Simulation summary

Compound & Space group & Case & experimental value & Theory & Remark & Result \\
\hline
orthorhombic Au$_{3}$Cu$_{2}$ & #71 & - & - & GGA-PBEsol & doubtful & b-axis lattice constant 3.403 Å \\
rhombohedral SnSb$_{2}$Te$_{4}$ & #166 & - & highest zone-centre phonon 162.4 cm⁻¹ (rhombohedral septuple-layer, single crystal, 300 K, Raman) & r2SCAN+rVV10 & without LO-TO splitting & highest phonon wavenumber at q = 0 (without LO–TO splitting) 168 1/cm \\
Ti2Zn & P-62m & - & - & HSE & doubtful: it relaxed to a cell whose proportions differ from the given one's by over 8% & elastic tensor component C$_{33}$ 208.4 GPa; elastic tensor component C$_{44}$ 70.09 GPa; Poisson's ratio (Voigt–Reuss–Hill average) 0.267; longitudinal sound velocity v$_{l}$ (polycrystalline) 6.031 km/s; transverse wave speed c$_{T}$ in a polycrystalline solid 3.400 km/s; Θ$_{D}$ (elastic) 442.4 K \\
PbSiGe2 & Pmm2 & on the lattice of SnSiGe2 & - & HISS & doubtful & theoretical bandgap energy 0.35 eV \\
rhombohedral NaZrS$_{2}$ & #166 & - & - & GGA-PBEsol & - & atomic volume 19.3 Å³ per atom \\
cubic TiNi$_{2}$Pb & #225 & - & - & optB88-vdW & without LO-TO splitting & highest phonon wavenumber at q = 0 (without LO–TO splitting) 174 1/cm \\
tetragonal Ti$_{3}$Pd$_{5}$ & #123 & +3% biaxial strain in the (001) plane, other dimensions held & - & MACE-MPA-0 (machine-learned potential) & - & energy relative to the unstrained structure 27.54 meV/atom; avg. in-plane stress (+ = tension) 8.740 GPa \\
AgIrS2 & P-3m1 & on the lattice of NaIrS2 & - & r²SCAN & - & lowest optical phonon frequency at Γ (imaginary shown as negative) -26.25 1/cm \\
orthorhombic Ba$_{2}$SrCdS$_{4}$ & #65 & - & - & PET-OMat-S (machine-learned potential) & - & formation energy from the elements -1.59 eV atom⁻¹ \\
trigonal potassium hexafluoroplumbate(IV) & #164 & - & - & r²SCAN & - & formation energy from the elements -2.62 eV atom⁻¹ \\
rhombohedral Y$_{2}$Sc$_{2}$AlN$_{5}$ & #160 & -1% uniaxial strain along [1-100] & - & LDA & doubtful: the gap is so narrow that the bands may be crossed or inverted & theoretical smallest direct gap 0.850 eV \\
hexagonal zinc(II) oxide & #186 & - & - & r²SCAN & - & lowest optical phonon frequency at Γ (imaginary shown as negative) 30.59 1/cm \\
rhombohedral CdScAsS & #160 & - & - & r²SCAN & - & direction-averaged hole mass m$_{h}$ (harmonic mean) 1.628 m₀ \\
orthorhombic sulfur(IV) oxide & #26 & - & - & r2SCAN+D3(BJ) & - & theoretical smallest direct gap 4.873 eV \\
trigonal Na$_{3}$In$_{2}$GaO$_{6}$ & #162 & +2% uniaxial strain along [0001] & - & r2SCAN+rVV10+SOC & - & atomic volume 12.0 Å³ per atom \\
tetragonal AgLaZnIn$_{2}$ & #107 & - & - & GGA-PBEsol & - & atomic volume 22.8 Å³ per atom \\
chalcopyrite magnesium silicon diphosphide & - & +2% uniaxial strain along [110] & unstrained MgSiP2 (I-42d): volume 20.65 Å³/atom (diffraction) & r²SCAN & - & atomic volume 20.9 Å³ per atom \\
Sr2Al2Si2P3N3 & P1 & - & - & GGA-PBEsol & - & ε$_{∞}$ (isotropic average) 7.769; zero-frequency electronic refractive index (directional average) 2.787 \\
Zn3CdSeS2Te & Cm & - & - & Stillinger-Weber (force field) & - & bulk elastic modulus 75 GPa \\
tetragonal BaFe$_{2}$PAs & #107 & -1.5% uniaxial strain along [100] & - & PBEsol+DMFT & - & largest screened d-shell local moment in the paramagnetic phase 0.309 μ_B; largest instantaneous d-shell magnetic moment 1.761 μ_B; effective mass enhancement 1.465 \\
tetragonal AuZn & #129 & - & - & optB88-vdW & - & density of states within about 0.4 eV of the Fermi energy 0.331 states/eV per atom \\
tetragonal AgPt & #129 & on the lattice of RuPt & - & r²SCAN & without LO-TO splitting & highest phonon wavenumber at q = 0 (without LO–TO splitting) 244 1/cm \\
K2GaInO4 & P2/m & - & - & MACE-MPA-0+D3(BJ) (machine-learned potential) & - & atomic volume 13.5 Å³ per atom \\
triclinic YBr$_{2}$Cl & #1 & - & - & rVV10 & - & lowest optical phonon frequency at Γ (imaginary shown as negative) 44.19 1/cm \\